With DFT (r2SCAN), we obtain for the (0 0 1) surface of Au2Cu (I4/mmm, no. 139) (d_slab = 17.2 Å) a work function φ of 4.9 eV.

Calculations on the (0 1 0) surface of Sc2CoSiGe (C2/m, no. 12) (d_slab = 7.9 Å) with r2SCAN+rVV10 yield a work function φ of 4.2 eV.

With DFT (LDA), we obtain for the (001) surface of RuIr (Pmma) (18.8 Å film) (remark: doubtful: it includes the strain energy of another functional's geometry) a surface formation energy of 3.3 J/m2.

With r2SCAN+SOC, we obtain for a neutral Hf monovacancy in ordered Hf0.75Zr0.25C (Pm-3m, no. 221) (supercell of 32 atoms) (remark: doubtful: the cell's symmetry or starting geometry may have kept it from a lower structure) a DOS within ~0.4 eV of E_F of 0.237 states/eV per atom.

With hybrid DFT (HSE06), we obtain for LaZnAl (Imm2) a DOS within ~0.2 eV of E_F of 0.367 states/eV per atom.

Calculations on Ta2MoCo9 (P-3m1) with DFT-PBEsol (remark: without LO-TO splitting) yield a highest-frequency Γ mode without LO–TO splitting of 294 cm⁻¹.

With SevenNet-l3i5 (machine-learned potential), we obtain for ordered Hf0.25Zr0.25Ti0.5NiSi (Cm, no. 8) (remark: doubtful: it relaxed to a cell whose proportions differ from the given one's by over 8%) a V/N of 15 Å³/atom.

Calculations on neutral Ni on the Al site in NiAl6 (R-3, no. 148) (supercell of 63 atoms) with hybrid DFT (HSE06) yield a DOS within ~0.4 eV of E_F of 0.314 states/eV per atom.

With r2SCAN+SOC, we obtain for a neutral N vacancy (site 1 of 4) in TaNb2N3 (P-3m1) (48-atom cell, from the pure elements) (remark: doubtful: it includes the strain energy of another functional's geometry) an E_f of 3.3 eV.

In experiments on bulk CaSiN2 (Pbca), the optical gap is 4.5 eV (at an unstated temperature, by diffuse reflectance). Calculations on the (1 1 0) surface of CaSiN2 (I-42d, no. 122) (d_slab = 9.2 Å) with hybrid DFT (HSE06) yield a computed VBM–CBM gap of 3.8 eV.

With r2SCAN+SOC, we obtain for the (1 1 0) surface of SrMg4 (I4/m, no. 87) (d_slab = 20.3 Å) a work function φ of 3.8 eV.

Calculations on MgYZn (P31m, no. 157) with vdW-DF3-opt2 yield a DOS within ~0.4 eV of E_F of 0.752 states/eV per atom.